First-principles data

formula, space group, system, expt., method, remark, result
Ga₄As₃Bi, Pmm2, external pressure of 6 GPa, -, CHGNet 0.3.0 (machine-learned potential), doubtful: it relaxed to a cell whose proportions differ from the given one's by over 8%, cell volume per atom 23.3 Å³/atom
Si₃CSn₂, P3m1, under biaxial strain of +3% in the (0001) plane, -, LDA, -, cell volume per atom 20.9 Å³/atom
wurtzite ZnO, P6₃mc, "+1.6% strain along the [1-100] axis, no transverse cell relaxation", "unstrained ZnO (P63mc): highest zone-centre phonon 551.7 cm⁻¹ (single crystal, 10 K, inelastic neutron scattering)", MACE-MPA-0 (machine-learned potential), without LO-TO splitting, ω_max(Γ) 490 cm^-1
TiO2(B), C2/m, -1.2% biaxial strain in the (010) plane, unstrained TiO2 (P42/mnm): volume 10.41 Å³/atom (diffraction), MACE-MPA-0 (machine-learned potential), -, cell volume per atom 12.1 Å³/atom
NiPtRu₂Ge₄, Pm, "+1.6% biaxial strain parallel to (001), zero out-of-plane strain", -, PBE, -, average nearest-neighbour interatomic distance 2.472 Å; shortest Ge nearest-neighbour distance 2.431 Å; first-shell Ge bond distance (max.) 2.955 Å
trigonal Cs₃Sb₂Br₉, -, under uniaxial strain of -1% in the [1-100] direction, -, PBE, -, mean ε_trans 0.274 %
HfTa3O8, Cmmm, -, -, LDA, doubtful: it includes the strain energy of another functional's geometry, E_f -3.14 eV per atom
SiGe, Pm, under uniaxial strain of -3% in the [001] direction, "Si0.5Ge0.5 (alloy, amorphous): optical gap 1.43 eV (film, hydrogenated a-Si,Ge:H, about 50 at.% Ge, magnetron sputtered, Tauc plot)", r2SCAN, -, calculated electronic band gap 0.30 eV
FeMnP₂Te₆, -, 2D form, -, HSE06, -, largest local magnetic moment (spin contribution) 4.221 Bohr magnetons
CdSr₃F₈, Pm-3m, -, -, PET-MAD-S 1.6 (machine-learned potential), -, E_f -3.82 eV per atom
2H-CuInO2, P63/mmc, -, -, PBEsol, -, calculated electronic band gap 0.34 eV
Hf3Zr2N5, R-3m, "+2% biaxial strain in the (0001) plane, other dimensions held", -, PBE, -, average nearest-neighbour interatomic distance 2.300 Å; shortest N nearest-neighbour distance 2.284 Å; first-shell N bond distance (max.) 2.354 Å
2H-AlN, -, external pressure of 9 GPa, -, LDA, -, electron effective mass m* 0.32 mₑ
Zn₃CdMg₂Se₆, P3m1, under biaxial strain of +0.5% in the (11-20) plane, -, PBE0@PBE, -, calculated direct band gap 2.742 eV
ZnCNi3, Pm-3m, +2% biaxial strain in the (001) plane, -, LDA, -, DOS within ~0.2 eV of EF 0.804 states/eV per atom; strain energy per atom 11.44 meV/atom; average in-plane stress (tensile positive) 8.734 GPa
Cs-I, -, under biaxial strain of -1.5% in the (111) plane, "unstrained Cs (Im-3m): volume 110.45 Å³/atom (5 K, diffraction)", SevenNet-l3i5 (machine-learned potential), doubtful: the result may have an error that comes from the set-up or the analysis, cell volume per atom 106.7 Å³/atom
Ge₄SSe₂Te, Pm, -, -, LDA (VWN), -, calculated electronic band gap 0.51 eV
Ga₅CuSe₈, P-42m, -, -, PBEsol, doubtful, D_calc 5.350 g cm⁻³
trirutile Ta₂CoO₆, -, -, -, PBE+U, -, largest local magnetic moment (spin contribution) 2.651 Bohr magnetons
AlIn₂P₂As, P3m1, -, -, PBEsol, -, cell volume per atom 24.5 Å³/atom
Mg₃SeTe₂, I-4m2, -, -, LDA, -, compression modulus 42 GPa
TiHfSr₂O₆, Amm2, under biaxial strain of +1.5% in the (001) plane, -, PBEsol, -, strain energy per atom 5.649 meV/atom; average in-plane stress (tensile positive) 4.551 GPa
FeCr₂InO₄I₄, -, 2D form, -, PBE, not the ground state, total magnetic moment per atom 0.89 μ_B/atom
SnAgCa₂, Amm2, -, -, PET-MAD-S 1.6 (machine-learned potential), doubtful: it relaxed to a cell whose proportions differ from the given one's by over 8%, E_f -0.53 eV per atom
CuMg₂GeO₄, Cm, "+1.5% strain along the [001] axis, no transverse cell relaxation", -, r2SCAN+rVV10, -, DOS within ~0.2 eV of EF 0.327 states/eV per atom
pyrite FeS₂, -, -, -, HSE06, -, calculated direct band gap 1.845 eV
Sn₂Al₂Ba₃, Immm, -, -, rVV10, doubtful: it includes the strain energy of another functional's geometry, E_f -0.54 eV per atom
AlGa₃As₄, Pm, +1.5% [001]/[100] shear strain, -, PBE, -, average nearest-neighbour interatomic distance 2.487 Å; shortest Ga nearest-neighbour distance 2.491 Å; first-shell Ga bond distance (max.) 2.506 Å
TiSi₂O₆, C222, -, -, PBE, -, unit-cell parameter a 5.179 Å; lattice parameter b 9.491 Å; lattice constant c 5.856 Å; D_calc 2.308 g cm⁻³; average nearest-neighbour interatomic distance 1.650 Å; shortest Si nearest-neighbour distance 1.625 Å
antiperovskite ZnMn₃C, Pm-3m, -, "saturation moment per atom 0.942 μB (cubic perovskite, ferromagnetic cubic phase, extrapolated from 231 K)", r2SCAN, -, total magnetic moment per atom 1.85 μ_B/atom
SnO₂, P6₂22, -, "SnO2 (phase not stated): band gap 3.6 eV (bulk, approximate)", PBEsol, -, calculated electronic band gap 1.97 eV
MgZnO2, Pmma, -2% biaxial strain in the (100) plane, -, PBE+D3(BJ), -, cell volume per atom 11.1 Å³/atom